{"compound": "AlGaN2", "space_group": "P3m1", "system": "1 + 1 superlattice", "method": "r2SCAN+D4", "volume [Å³/atom]": 10.8}
{"compound": "Sc2VPO8", "space_group": "P2/c", "system": "2 + 2 superlattice", "method": "OFR2", "remark": "doubtful: it includes the strain energy of another functional's geometry", "formation energy [eV/atom]": -2.97}
{"compound": "WB2 (tungsten diboride)", "space_group": "R-3m", "method": "r2SCAN+rVV10", "remark": "doubtful: it includes the strain energy of another functional's geometry", "formation energy [eV/atom]": -0.34}
{"compound": "Be8CoIrAl2", "space_group": "P-4m2", "system": "2 + 2 superlattice", "method": "M08-SO", "median energy of the optical transitions [eV]": 6.182}
{"compound": "CsKAu2Cl8", "space_group": "C2", "system": "1 + 1 superlattice", "method": "HSE", "formation energy [eV/atom]": -1.00}
{"compound": "stannite copper cadmium germanium sulfide", "experiment": "Cu2CdGeS4 (orthorhombic, Pmn21): band gap 2.05 eV", "method": "PBE0", "calculated band gap [eV]": 2.37}
{"compound": "CrP (chromium phosphide)", "space_group": "P6_3/mmc", "experiment": "CrP (Pnma): formation enthalpy -106.7 kJ/mol (298 K)", "method": "RPA@r2SCAN", "formation energy [eV/atom]": -0.49}
{"compound": "Ga2TeSe", "system": "sheet, two layers, turned 180°, Se over Ga", "method": "r2SCAN+D3(BJ)", "calculated band gap [eV]": 1.37}
{"compound": "Pb2SeS", "space_group": "P4/nmm", "system": "2 + 2 superlattice", "experiment": "PbS0.5Se0.5 (alloy, Fm-3m): band gap 0.33 eV (300 K)", "method": "HSE", "calculated band gap [eV]": 0.80}
{"compound": "TaNbCo", "space_group": "P4/mbm", "system": "1 + 1 superlattice", "method": "HSE", "remark": "doubtful: it includes the strain energy of another functional's geometry", "formation energy [eV/atom]": -0.01}
{"compound": "U2SbAsSe2", "space_group": "P-4m2", "system": "1 + 1 superlattice", "method": "SevenNet-0 (machine-learned potential)", "bulk modulus [GPa]": 77}
{"compound": "SnGeTe2", "system": "isolated sheet, two layers, turned 180°, Sn over Ge", "method": "vdW-DF2", "remark": "doubtful", "work function [eV]": 4.82}